| Compound | Symmetry | Theory | Bulk modulus B [GPa] | experiment |
|---|---|---|---|---|
| intermetallic Mn6NiAl | Pm-3 | PET-OMat-S (machine-learned potential) | 167 | - |
| cesium lutetium telluride CsLuTe2 | P63/mmc | r²SCAN | 30 | - |
| Ti | P6/mmm | EAM (force field) | 107 | bulk modulus 107 GPa (equation of state from high pressure-temperature diffraction) |
| intermetallic Co5Fe3 | Cmmm | MEAM (force field) | 214 | - |